DFT results

Sr₄Rh₂Au₂CN in I4/mmm, No. 139 was studied in LDA (remark: doubtful: it includes the strain energy of another functional's geometry), where its formation energy equals -0.55 eV per atom.

WPt4 in I4/m was studied in HSE06 (remark: doubtful: it includes the strain energy of another functional's geometry), where its formation energy equals -0.33 eV per atom.

Within r2SCAN, TaMoCo3Al3 in Pmm2 (remark: doubtful) is found to have a formation energy of -0.18 eV per atom.

CoMnNi₄ in Pm, No. 6 was studied in RPA@PBEsol (remark: doubtful: it includes the strain energy of another functional's geometry), where its formation energy equals 0.01 eV per atom.

Within r2SCAN, MgTaRh₂ in Fm-3m, No. 225 is found to have a formation energy of -0.61 eV per atom.

Sc2Y2GaSb5 in R-3m was studied in HSE06 (remark: doubtful: it includes the strain energy of another functional's geometry), where its formation energy equals -0.90 eV per atom.

BaAg2PbSi in I4mm was studied in PET-OMat-S (machine-learned potential), where its formation energy equals -0.23 eV per atom.

Within PET-MAD-S 1.6 (machine-learned potential), AuZn₂Sn in P4/mmm, No. 123 is found to have a formation energy of 0.04 eV per atom.

Within PET-OMAD-S (machine-learned potential), In₄SiS₃ in P2/c, No. 13 is found to have a formation energy of -0.31 eV per atom.

Within PBEsol, MnFe₄Pt₂Ni in P2/m, No. 10 (P2/m-type ordering) (remark: doubtful: it relaxed to a cell whose proportions differ from the given one's by over 8%) is found to have a formation energy of -0.05 eV per atom.

W2VSnSe8 in P3m1 was studied in LDA (remark: doubtful: it includes the strain energy of another functional's geometry), where its formation energy equals -0.33 eV per atom.

Within PBEsol, As2S2Te in I4/mmm is found to have a formation energy of 0.18 eV per atom.

Within r2SCAN, Mo2Ga2C in P63/mmc is found to have a formation energy of -0.17 eV per atom.

TaRh₂Co in Ama2, No. 40 was studied in r2SCAN, where its formation energy equals -0.40 eV per atom.

TiPd₂NiGe₂ in P-4m2, No. 115 was studied in RPA@r²SCAN, where its formation energy equals -0.31 eV per atom.

Within r2SCAN, BiInO₃ in Pnma, No. 62 is found to have a formation energy of -1.56 eV per atom.

SrLiP in P63/mmc was studied in HSE06, where its formation energy equals -1.08 eV per atom.

Within PET-MAD-S 1.6 (machine-learned potential), In3TlAl2Sb6 in Pmm2 is found to have a formation energy of -0.18 eV per atom.

NiBeZn2S4 in I-42m was studied in PET-OMat-S (machine-learned potential), where its formation energy equals -0.65 eV per atom.

Ti3Al in P63/mmc was studied in LDA (remark: doubtful: it includes the strain energy of another functional's geometry), where its formation energy equals -0.29 eV per atom. Experimentally, it has a formation enthalpy of -96 kJ/mol.

Within r2SCAN, GdNiP2 in P4/nmm (remark: doubtful: it includes the strain energy of another functional's geometry) is found to have a formation energy of -1.04 eV per atom.

Within PBEsol, ordered Zr₀.₅Hf₀.₅PdSi₂ in Pm, No. 6 is found to have a formation energy of -0.57 eV per atom.

Within r²SCAN+rVV10, Sc₄NiPd₂Zn in R-3m, No. 166 is found to have a formation energy of -0.67 eV per atom.

Within rev-vdW-DF2, NbPt8 in I4/mmm (remark: doubtful: it includes the strain energy of another functional's geometry) is found to have a formation energy of -0.39 eV per atom.